rhombohedral IrO3Ti [R3c] by HSE06 hybrid DFT => largest atomic spin magnetic moment 0.773 μB
tetragonal InSb (indium antimonide) [P4_2/mnm] by GGA-PBEsol => volume 36.6 Å³ per atom [expt.: InSb (F-43m): volume 33.98 Å³/atom (diffraction)]